DFT results

Measurements on Si0.5Ge0.5 (alloy, amorphous) find an optical gap of 1.43 eV (film, hydrogenated a-Si,Ge:H, about 50 at.% Ge, magnetron sputtered, Tauc plot). Within PBE0@PBE, Ge1 Si1 (No. 8) is found to have a calculated band gap of 1.66 eV.
Within DFT (PBEsol), As2 Sc1 V1 (No. 166) (+0.8% biaxial strain in the (0001) plane) is found to have a volume of 17.9 Å³ per atom.
A sheet of TeI was studied in WC, where its calculated smallest direct gap equals 0.748 eV.
Al3 N1 Ni1 (No. 221) was studied in SevenNet-l3i5 (machine-learned potential), where its lowest optical phonon at the zone centre (negative if imaginary) equals 83.14 cm⁻¹.
Experiment gives Pd1 Te2 (P-3m1) a volume of 23.90 Å³/atom (113 K, diffraction). Pd1 Te2 (No. 164) was studied in MACE-MPA-0 (machine-learned potential), where its volume equals 25.4 Å³ per atom.
C2 Ge2 Si3 Sn1 (No. 6) (at 20 GPa) was studied in rev-vdW-DF2, where its volume equals 13.9 Å³ per atom.
Within HSE06 hybrid DFT, Hg3 S1 Te2 (No. 156) (+1.5% uniaxial strain along [0001], other dimensions held) is found to have a calculated band gap of 0.00 eV.
As measured, Bi1 Fe1 O3 (R3c) has an ordered moment of 3.8 μB (for Fe, approximate). Within vdW-DF, Bi1 Fe1 O3 (No. 99) is found to have a largest spin moment on one atom of 3.710 μB.
Nb1 Se4 Sn1 (No. 164) was studied in DFT (PBE) (remark: doubtful: it includes the strain energy of another functional's geometry), where its formation energy equals -0.50 eV per atom.
Within DFT (PBEsol), scheelite-type KRuO4 (+4.5% biaxial strain in the (110) plane, other dimensions held) is found to have a mean distance to the nearest neighbour of 1.916 Å, a shortest distance from Ru to its first shell of neighbours of 1.731 Å and a longest distance from Ru to its first shell of neighbours of 1.732 Å.
Within WC, CaCdAsI (Pmm2) is found to have a formation energy of -0.77 eV per atom.
Within DFT (PBE), Ge1 Hf2 V3 (No. 194) is found to have a largest spin moment on one atom of 0.000 μB.
Within DFT (PBEsol), Cu1 S1 Se1 V1 (No. 25) (+0.5% biaxial strain in the (001) plane) is found to have a volume of 19.6 Å³ per atom.
Within DFT (PBEsol), Al1 C2 Ta3 (No. 194) (+1.5% biaxial strain in the (10-10) plane, other dimensions held) is found to have a mean distance to the nearest neighbour of 2.306 Å, a shortest distance from Al to its first shell of neighbours of 2.895 Å and a longest distance from Al to its first shell of neighbours of 3.122 Å.
Ga1 In2 Sb3 (No. 156) was studied in DFT (PBEsol), where its volume equals 32.6 Å³ per atom.
WReS2Te2 (P-6m2) was studied in PBE+D3(BJ), where its density equals 9.213 g/cm³, its mean distance to the nearest neighbour equals 2.555 Å, its lattice constant a equals 3.372 Å, its lattice constant c equals 12.62 Å and its mean distance from the Re site to its 6 nearest neighbours equals 2.407 Å.
Within DFT (PBEsol), Cd1 Mg1 O3 Zn1 (No. 156) (-1% biaxial strain in the (0001) plane) is found to have a lattice constant a of 3.068 Å, a lattice constant c of 7.763 Å, a density of 6.563 g/cm³, a mean distance to the nearest neighbour of 2.156 Å, a shortest distance from Mg to its first shell of neighbours of 2.111 Å and a longest distance from Mg to its first shell of neighbours of 2.125 Å.
Co3Cu (I4/mmm) (+1.6% biaxial strain in the (110) plane) was studied in PET-OMat-S (machine-learned potential), where its volume equals 11.3 Å³ per atom.
Within DFT (PBE), Hf1 O4 Ti1 (No. 7) is found to have a volume of 11.0 Å³ per atom.
Cd1 Mg1 Se2 (No. 160) was studied in DFT-LDA (remark: without LO-TO splitting), where its highest zone-center phonon frequency equals 296 cm⁻¹.
Experimentally, O2 Ti1 (P42/mnm) has a volume of 10.41 Å³/atom (diffraction). O2 Ti1 (No. 62) was studied in Buckingham (force field), where its volume equals 17.1 Å³ per atom.
Within DFT (PBEsol), Cd2SeTe (C2/m) is found to have a density of states within about 0.2 eV of the Fermi level of 0.240 states/eV per atom.
Within PBE+D3(BJ), Ga1 In3 Se4 (No. 156) is found to have a shear modulus (Hill average) of 15.58 GPa, a Young's modulus (Hill average) of 39.31 GPa, an elastic constant C11 of 67.82 GPa, an elastic constant C12 of 21.98 GPa and an elastic constant C13 of 12.47 GPa.
Within SCAN, Ba2 Cu3 Lu1 O6 (No. 123) (+1.6% uniaxial strain along [001]) is found to have a calculated band gap of 0.00 eV.
Within PET-OMat-S (machine-learned potential), Ge1 Sn3 Te4 (No. 221) is found to have a volume of 31.5 Å³ per atom.
Cr1 Ge1 Nb1 (No. 156) was studied in r2SCAN meta-GGA, where its calculated band gap equals 0.00 eV.
Within DFT-LDA, Pt2 S6 Sn1 (No. 162) (+2% biaxial strain in the (0001) plane, other dimensions held) is found to have a mean electron effective mass of 0.69 electron masses.
TaWSe2Te2 (P-6m2) was studied in r2SCAN meta-GGA (remark: doubtful: it includes the strain energy of another functional's geometry), where its formation energy equals -0.37 eV per atom.
Co3 Fe2 Pt3 (No. 115) (+2.4% uniaxial strain along [001]) was studied in EAM (force field), where its volume equals 12.4 Å³ per atom.
Within DFT-LDA, In5P4As (R3m) is found to have a calculated band gap of 0.39 eV.
Within DFT (PBE), Al1 Na1 O2 (No. 166) is found to have a volume of 11.5 Å³ per atom.
Within MACE-MPA-0 (machine-learned potential), Bi1 O3 Ru1 (No. 160) is found to have a shear modulus (Hill average) of 42.71 GPa, a Young's modulus (Hill average) of 114.3 GPa, an elastic constant C11 of 179.8 GPa, an elastic constant C12 of 97.84 GPa, an elastic constant C13 of 85.44 GPa and an elastic constant C33 of 163.1 GPa.